HSE03+SOC run on ordered Rb2S0.5Se0.5 (P4/mmm, no. 123) (remark: without LO-TO splitting) finished: highest zone-center phonon = 155 cm⁻¹
r²SCAN run on CoNi2Ga3 (P4/mmm), at 8 GPa finished: change in volume = -3.893 %
TASK run on TiCu2F6 (P-31m, no. 162) (remark: doubtful) finished: hole mass (harmonic mean over directions) = 7.611 m_e
r²SCAN run on FeV5 (P4/mmm, no. 123) finished: lowest optical phonon at the zone centre (negative if imaginary) = 113.1 cm⁻¹
r2SCAN+SOC run on BaSr3Zn2 (P4mm), -1% uniaxial strain along [001] finished: density of states within about 0.2 eV of the Fermi level = 0.831 states/eV per atom, energy relative to the unstrained cell = 0.361 meV/atom, uniaxial stress, positive in tension = -0.314 GPa
PBEsol run on AlGa4In2Sb7 (Imm2, no. 44) finished: elastic Debye temperature = 235.2 K
MS-B86bl run on HgTe (P3_221, no. 154) (remark: doubtful: it relaxed to a cell whose proportions differ from the given one's by over 8%) finished: volume = 38.2 Å³ per atom; vs observed: HgTe (F-43m): volume 33.85 Å³/atom (diffraction)
PBEsol run on RbKO (P42/mmc) finished: static dielectric constant = 10.8
r²SCAN run on NiCo3Rh2 (C2/m, no. 12), +2% axial strain in the [001] direction finished: magnetic moment = 1.39 μB per atom
r2SCAN+rVV10 run on SnSiSe3 (P2_1/c, no. 14) finished: volume = 27.6 Å³ per atom
AM05 run on CuWNbTi (Pmmm, no. 47) finished: volume = 15.2 Å³ per atom
r²SCAN run on AlNi2 (Cmc2_1, no. 36), 10 GPa finished: longest distance from Al to its first shell of neighbours = 2.529 Å, change in volume = -4.980 %
RS-DDH+SOC run on Mg5SSeTe3 (R3m, no. 160), +1.6% axial strain in the [0001] direction finished: calculated smallest direct gap = 2.600 eV
PBEsol run on zinc-blende Si0.5Ge0.5 (F-43m, no. 216), [001]–[110] shear strain: +1.2% (remark: without LO-TO splitting) finished: highest zone-center phonon = 408 cm⁻¹; vs observed: Si0.5Ge0.5 (diamond-type random alloy, Fd-3m): highest zone-centre phonon 490 cm⁻¹ (film, 300 K, Raman scattering)
r²SCAN run on cubic perovskite FeSrO3 (Pm-3m, no. 221), under biaxial strain of -3% in the (110) plane finished: magnetic moment = 0.74 μB per atom; vs observed: unstrained FeSrO3 (Pm-3m): saturation moment per atom 0.7 μB (in a saturating field, 4 K, pulsed-field magnetization along [111])
PBEsol run on Tl2MgSiSe4 (I-42m, no. 121) finished: volume = 25.6 Å³ per atom
rev-vdW-DF2 run on Al2Se3 (R-3m) finished: volume = 21.7 Å³ per atom; vs observed: Al2Se3 (Cc): volume 24.63 Å³/atom (diffraction)
HSE06 run on Ti2RhZn (Fm-3m) (remark: without LO-TO splitting) finished: highest zone-center phonon = 235 cm⁻¹
MACE-MPA-0+D3(BJ) (machine-learned potential) run on Ga3BP4 (P-4m2, no. 115), (001) biaxial strain, ε_∥ = +2.25%, ε_⊥ = 0 finished: energy relative to the unstrained cell = 10.40 meV/atom, mean in-plane stress, positive in tension = 3.985 GPa
rVV10 run on P2Se3 (P-3m1, no. 164) finished: volume = 22.2 Å³ per atom
r²SCAN run on GaZn2Zr2Ge (P-6m2, no. 187) finished: density = 7.400 g/cm³, mean distance to the nearest neighbour = 2.602 Å, lattice constant a = 4.213 Å, lattice constant c = 6.651 Å, mean distance from the Ge site to its 3 nearest neighbours = 2.432 Å
SevenNet-l3i5 (machine-learned potential) run on HfCdO3 (R-3, no. 148) finished: volume = 13.6 Å³ per atom
PBEsol+D3 run on SnGe4C (I-4m2), at 3 GPa finished: volume = 19.6 Å³ per atom
PBEsol run on LaPdGa5 (P4/mmm) finished: formation energy = -0.54 eV per atom
PBEsol run on A15 Nb3Ge, -1.5% axial strain in the [110] direction finished: density of states within about 0.2 eV of the Fermi level = 1.281 states/eV per atom, uniaxial stress, positive in tension = -1.711 GPa
MACE-MPA-0 (machine-learned potential) run on Ta2LuYO8 (C2, no. 5) finished: formation energy = -3.44 eV per atom
PBEsol run on Ca2AuSb (P4/mmm) finished: volume = 25.1 Å³ per atom
r²SCAN run on wolframite WNiO4, under biaxial strain of +1.5% in the (100) plane (remark: not the ground state; without LO-TO splitting) finished: highest zone-center phonon = 870 cm⁻¹; vs observed: unstrained WNiO4 (monoclinic wolframite, P2/c): highest zone-centre phonon 892 cm⁻¹ (single crystal, 300 K, polarized Raman scattering)
revTPSS run on Al2AsBi (C222, no. 21) finished: volume = 27.1 Å³ per atom
GAM run on Na2K4AsSb (P-6m2, no. 187) finished: shear modulus (Hill average) = 7.57 GPa, Young's modulus (Hill average) = 19.03 GPa, elastic constant C11 = 24.74 GPa, elastic constant C12 = 9.54 GPa, elastic constant C13 = 6.78 GPa, elastic constant C33 = 22.38 GPa
vdW-DF2 run on Pd2InAu (P4/mmm, no. 123) finished: density of states within about 0.2 eV of the Fermi level = 0.322 states/eV per atom
GW (G0W0@HSE06) run on ZnCaSSe (Pmm2, no. 25) finished: calculated band gap = 3.40 eV